{"compound": "titanium platinum gallium antimonide Ti2Pt2GaSb", "space_group": "I-42d", "method": "PBEsol", "calculated largest gap near E_F [eV]": 0.737, "calculated E_gap (HOMO-LUMO) [eV]": 0.737}
{"compound": "zinc sulfide ZnS", "space_group": "P3m1", "method": "M08-SO", "calculated largest gap near E_F [eV]": 5.244, "calculated E_gap (HOMO-LUMO) [eV]": 5.244, "experiment": "ZnS (phase not stated): band gap 3.8 eV (direct)"}
{"compound": "TiO2-II", "space_group": "Pbcn", "system": "Te substituting for Ti, 1 in 8", "method": "HSE06", "calculated largest gap near E_F [eV]": 2.346, "calculated E_gap (HOMO-LUMO) [eV]": 2.346, "experiment": "TiO2 (Pbcn): band gap 3.18 eV (powder, nanostructure, valence-loss EELS and UV-VIS diffuse reflectance)"}
{"compound": "chalcopyrite MgSiP2", "space_group": "I-42d", "system": "Mo_Mg, 10% Mo doping", "method": "PBEsol", "calculated largest gap near E_F [eV]": 0.638, "calculated E_gap (HOMO-LUMO) [eV]": 0.370, "experiment": "undoped MgSiP2 (chalcopyrite, I-42d): band gap 2.34 eV (UV-vis-NIR transmittance)"}
{"compound": "gallium aluminum phosphide GaAl5P6", "space_group": "R3", "system": "V_Al⁰ (site 2 of 3), cell size N_atoms = 48", "method": "evGW0@r²SCAN", "calculated largest gap near E_F [eV]": 1.479, "calculated E_gap (HOMO-LUMO) [eV]": 0.857}
{"compound": "AlB2N3", "system": "2D sheet", "method": "HSE06", "calculated largest gap near E_F [eV]": 4.878, "calculated E_gap (HOMO-LUMO) [eV]": 4.878}
{"compound": "ZrTiSi2O8", "space_group": "Cm", "system": "Ta_Ti, substituted fraction x = 1/4", "method": "r2SCAN", "calculated largest gap near E_F [eV]": 3.423, "calculated E_gap (HOMO-LUMO) [eV]": 0.000}
{"compound": "Tl3PO4", "space_group": "P63", "system": "Ge substituting for P, 1 in 4", "method": "HSE06", "calculated largest gap near E_F [eV]": 3.253, "calculated E_gap (HOMO-LUMO) [eV]": 0.000}
{"compound": "thallium lead selenide Tl2Pb2Se3", "space_group": "P-1", "system": "In_Pb, substituted fraction x = 1/8", "method": "HSE06", "remark": "doubtful: the moment doesn't fit the electron count, so bands are partly filled on this k-mesh", "calculated largest gap near E_F [eV]": 0.344, "calculated E_gap (HOMO-LUMO) [eV]": 0.000, "total spin magnetic moment of the cell [Bohr magnetons]": 0.750, "highest spin magnetic moment among all atomic sites [Bohr magnetons]": 0.162}
{"compound": "CsNiC2N2Cl", "space_group": "I4/mmm", "system": "Au_Ni (next to 4 C), substituted fraction x = 1/4", "method": "HSE06", "remark": "doubtful: the moment doesn't fit the electron count, so bands are partly filled on this k-mesh", "calculated largest gap near E_F [eV]": 2.329, "calculated E_gap (HOMO-LUMO) [eV]": 0.000, "total spin magnetic moment of the cell [Bohr magnetons]": 4, "highest spin magnetic moment among all atomic sites [Bohr magnetons]": 1.589}
{"compound": "Sn3Ge2Si7", "space_group": "Pm", "method": "PBE0", "calculated largest gap near E_F [eV]": 1.430, "calculated E_gap (HOMO-LUMO) [eV]": 1.430}
{"compound": "Al6P4AsSb", "space_group": "Pm", "method": "PBEsol", "calculated largest gap near E_F [eV]": 0.535, "calculated E_gap (HOMO-LUMO) [eV]": 0.535}
{"compound": "indium gallium aluminum phosphide In4GaAlP6", "space_group": "P3m1", "system": "Se_P (site 4 of 6), substituted fraction x = 1/18", "method": "PBEsol", "remark": "doubtful", "calculated largest gap near E_F [eV]": 0.332}
{"compound": "H2MnPCO6", "space_group": "C2/m", "method": "LDA", "calculated largest gap near E_F [eV]": 1.687, "calculated E_gap (HOMO-LUMO) [eV]": 1.687}
{"compound": "K3SeO4F", "space_group": "I4/mcm", "system": "Br substituting for F, 1 in 4", "method": "mTASK", "calculated largest gap near E_F [eV]": 7.051, "calculated E_gap (HOMO-LUMO) [eV]": 7.051}
{"compound": "GeSi4O10", "space_group": "F222", "system": "neutral O vacancy (site 2 of 3), 30-atom cell", "method": "DD-RSH-CAM", "calculated largest gap near E_F [eV]": 9.870, "calculated E_gap (HOMO-LUMO) [eV]": 9.870}